First-principles data

When monoclinic Mg4BiSbN6 [Cm, no. 8] is calculated with HLE17, the hole mass (harmonic mean over directions) is 0.635 m_e.

When Nb3Au (Pm-3n) is measured, the volume is 17.56 Å³/atom (diffraction). When tetragonal Nb3Au [P4/mmm, no. 123] is calculated with PBEsol, the volume is 17.4 Å³ per atom.

When trigonal Hf2Ru [P-3m1, no. 164] is calculated with HSE06, the volume is 18.4 Å³ per atom.

When trigonal BaCa2Bi2 [P-3m1, no. 164] is calculated with HISS, the hole mass (harmonic mean over directions) is 0.353 m_e.